DFT results

At the r2SCANh level, Heusler Rh$_{2}$CuSn shows a lattice constant a of 6.135 Å. Experiment gives it a = 6.146 Å (Heusler). At the BLYP level, marcasite-type iron diselenide in Pnnm, No. 58 shows a lattice constant a of 4.934 Å, a lattice constant b of 5.917 Å and a lattice constant c of 3.678 Å. In the lab, it shows a = 4.804, b = 5.784, c = 3.586 Å (diffraction, on the paper's own axes). According to PBE0, AuTeI in P2$_{1}$/c, No. 14 has a lattice constant a of 8.020 Å, a lattice constant b of 7.821 Å, a lattice constant c of 7.299 Å and a cell angle β of 106.69 degrees. Measurements on AuTeI (P21/c) find a = 7.313, b = 7.624, c = 7.255 Å (crystal structure determination, on the paper's own axes). At the DFT (LDA) level, KIO$_{4}$ (potassium periodate) in I4$_{1}$/a, No. 88 shows a lattice constant a of 5.601 Å and a lattice constant c of 11.924 Å. In experiments on it, a = 5.75, c = 12.63 Å (tetragonal). According to DFT-r2SCAN, YGa$_{2}$ in P6/mmm, No. 191 has a lattice constant a of 4.177 Å and a lattice constant c of 4.136 Å. Experimentally, it has a = 4.217, c = 4.111 Å (AlB2 type). At the DFT-PBEsol level, Sr$_{2}$CdGe$_{2}$OS$_{6}$ in P$\bar{4}$2$_{1}$m, No. 113 shows a lattice constant a of 9.594 Å and a lattice constant c of 6.145 Å. As measured, it has a = 9.573 Å (tetragonal). According to SCAN, seligmannite PbCuAsS$_{3}$ has a lattice constant a of 7.599 Å, a lattice constant b of 8.131 Å and a lattice constant c of 8.919 Å. Experimentally, it has a = 7.636, b = 8.081, c = 8.747 Å (diffraction, on the paper's own axes). At the revTPSS level, hydroxyl topaz (Al$_{2}$SiO$_{4}$(OH)$_{2}$) in Pnma, No. 62 shows a lattice constant a of 8.989 Å, a lattice constant b of 8.561 Å and a lattice constant c of 4.688 Å. According to revPBE+D3, Ca2N in R-3m has a lattice constant a of 3.558 Å and a lattice constant c of 18.641 Å. When it is measured, a = 3.624, c = 19.1 Å (powder diffraction). At the B3LYP level, K$_{2}$S (dipotassium sulfide) in Fm$\bar{3}$m, No. 225 shows a lattice constant a of 7.497 Å. Measurements on it find a = 7.39 Å (fluorite, X-ray diffraction). At the DFT-PBE level, Pb$_{5}$S$_{2}$I$_{6}$ in C2/m, No. 12 shows a lattice constant a of 15.089 Å, a lattice constant b of 4.508 Å, a lattice constant c of 15.117 Å and a cell angle β of 98.92 degrees. In the lab, it shows a = 14.338, b = 4.437, c = 14.552 Å (single crystal, single-crystal X-ray diffraction, on the paper's own axes). According to DFT-HSE06, Heusler Pd2ZrAl in Fm-3m has a lattice constant a of 6.426 Å. Measurements on it find a = 6.394 Å (polycrystal, powder X-ray diffraction). According to DFT-HSE06, hcp thulium has a lattice constant a of 3.551 Å and a lattice constant c of 5.715 Å. In the lab, it shows a = 3.537, c = 5.562 Å (hcp, 293 K). At the DFT-PBE level, LiGaO2 in Pna21 shows a lattice constant a of 5.465 Å, a lattice constant b of 6.440 Å and a lattice constant c of 5.088 Å. In experiments on it, a = 5.395, b = 6.367, c = 5.005 Å (diffraction, on the paper's own axes). At the PBE0 level, Ni$_{3}$S$_{4}$ (trinickel tetrasulfide) in Fd$\bar{3}$m, No. 227 shows a lattice constant a of 9.614 Å. Experiment gives it a = 9.48 Å. At the HSEsol level, hcp holmium shows a lattice constant a of 3.554 Å and a lattice constant c of 5.671 Å. Experiment gives it a = 3.578, c = 5.618 Å (hcp, 297 K). According to PBE0, BaNiF$_{4}$ (barium nickel fluoride) in Cmc2$_{1}$, No. 36 has a lattice constant a of 4.152 Å, a lattice constant b of 14.685 Å and a lattice constant c of 5.842 Å. Experimentally, it has a = 4.14 Å (on the paper's own axes). At the DFT-r2SCAN level, Mg48Si34O85(OH)62 in Pm shows a lattice constant a of 7.270 Å, a lattice constant b of 9.238 Å, a lattice constant c of 43.406 Å and a cell angle β of 91.30 degrees. According to DFT-r2SCAN, A15 Ti3Ir in Pm-3n has a lattice constant a of 5.003 Å. In the lab, it shows a = 5.009 Å (A15). At the DFT-PBEsol level, zincblende beryllium selenide in F$\bar{4}$3m, No. 216 shows a lattice constant a of 5.129 Å. When it is measured, a = 5.139 Å (sphalerite, 298 K). According to SCAN, rocksalt lead(II) selenide in Fm$\bar{3}$m, No. 225 has a lattice constant a of 6.151 Å. As measured, it has a = 6.097 Å (rock salt, 1.2 K, neutron powder diffraction). According to r2SCAN-L, chalcopyrite cadmium germanium arsenide has a lattice constant a of 6.023 Å and a lattice constant c of 11.349 Å. When it is measured, a = 5.943, c = 11.217 Å (tetragonal). According to DFT-PBEsol, KI in Fm-3m has a lattice constant a of 7.005 Å. When it is measured, a = 7.066 Å (starting material, X-ray diffraction). At the MS2 level, L12 NbRh$_{3}$ shows a lattice constant a of 3.853 Å. Experimentally, NbRh3 (Pm-3m) has a = 3.865 Å (L1_2).